First-principles data

crystal; symmetry; case; method; remark; result; expt.
LuAgOSe; Pmn21; -; r2SCAN+rVV10; -; "density 8.97 g/cm³; energy above competing phases 49 meV/atom; cohesive energy 5.45 eV/atom"; -
La2Ni2O5 (lanthanum nickel oxide); C2/c, monoclinic; -; r²SCAN; -; formation energy -2.5 eV per atom; -
Li5DyS4; R3m; -; r²SCAN; 4f moments left out; magnetic moment 0.0 μB per atom; -
CuMn2O3 (copper manganese oxide); Immm, orthorhombic; -; r²SCAN; -; "density 5.97 g/cm³; energy above competing phases 223 meV/atom; cohesive energy 4.65 eV/atom; states at Fermi level 0.24 per eV per atom"; -
AgInSnS4 (silver indium tin sulfide); Imma, orthorhombic; -; HSE; -; calculated band gap 1.5 eV; -
(H3O)CoCl3; P63; -; r²SCAN; -; "density 2.43 g/cm³; energy above competing phases 21 meV/atom; cohesive energy 3.25 eV/atom"; -
Lu2BiGaO6 (lutetium bismuth gallium oxide); Cmc2_1, orthorhombic; -; r²SCAN; -; formation energy -2.7 eV per atom; -
PbCO3; R3m; -; r2SCAN+rVV10; without LO-TO splitting; highest zone-center phonon 1378 cm⁻¹; PbCO3 (Pnma): highest zone-centre phonon = 1477 cm⁻¹ (298 K, Raman spectroscopy)
K3MoF6 (potassium molybdenum fluoride); Fm-3m, cubic; -; r²SCAN; -; "density 2.98 g/cm³; cohesive energy 4.21 eV/atom"; density = 3.23 g/cm³ ((NH4)3FeF6 type)
Ba2Ag2W3O12 (barium silver tungsten oxide); P1, triclinic; -; r²SCAN; -; calculated band gap 2.9 eV; -
Na3ScThO5 (sodium scandium thorium oxide); Cm, monoclinic; -; HSE; -; calculated band gap 5.7 eV; -
ordered Cs1.25Rb0.75CaCl4; Pmc2_1, orthorhombic; -; r2SCAN+rVV10; -; formation energy -2.5 eV per atom; -
BaFe2O4; Cmc21; transition: Néel; r2SCAN+U fit to orders; -; "mean-field Néel temperature by the fit to orders 1280 K; Curie-Weiss temperature by the fit to orders -1296 K; magnon bandwidth by the fit to orders 133 meV; magnon speed by the fit to orders 37.0 km/s"; -
Pb3Mo2F12; R3; -; GGA-PBEsol; -; magnetic moment 0.0 μB per atom; -
Ba2BN2H3; P3m1; -; r²SCAN; -; magnetic moment 0.0 μB per atom; -
WO2Cl2; Fmm2; -; r2SCAN+rVV10; -; formation energy -1.8 eV per atom; WO2Cl2 (phase not stated): formation enthalpy = -791 kJ/mol (single crystal)
KNb3O8; Cmcm; compare: mixture; RPBE against the same mixture; -; energy in RPBE above the mixture of its competing phases -47 meV per atom; -
Li9Mn2P4Cl; I4/m; -; r2SCAN+rVV10; -; energy above competing phases 43 meV/atom; -
Rb2Sr2Ir2O9 (rubidium strontium iridium oxide); P-3m1, trigonal; transition: Néel; r2SCAN linear response; -; Curie-Weiss temperature by linear response -685 K; -
Rb2C2O4; Pbam; -; r²SCAN; -; volume 16 Å³ per atom; volume = 16.09 Å³/atom (diffraction)
c-Hf3N4; -; -; r²SCAN; -; volume 11 Å³ per atom; volume = 10.75 Å³/atom (diffraction)
HgSe; I4/m; -; r²SCAN; -; formation energy -0.2 eV per atom; HgSe (α, F-43m): formation enthalpy = -60 kJ/mol, or -0.311 eV/atom (298.15 K, third-law evaluation, gas flow vapour pressure)
CsH; P6/mmm; -; r2SCAN+rVV10; -; magnetic moment 0.0 μB per atom; -
CuSn3S6 (copper tin sulfide); P-3m1, trigonal; -; r²SCAN; -; "density 4.44 g/cm³; energy above competing phases 58 meV/atom; cohesive energy 3.56 eV/atom; states at Fermi level 0.12 per eV per atom"; -